First-principles data

crystal & symmetry & theory & remark & volume [Å3/atom] & experimental value \\
\hline
V2MoO8 & Cm & HSE06 & doubtful: it relaxed to a cell whose proportions differ from the given one's by over 8% & 14.2 & V2MoO8 (Cmm2): volume 13.18 Å³/atom (diffraction) \\
ordered W₀.₅Mo₀.₅Te₂ & R3m & LDA & - & 24.4 & - \\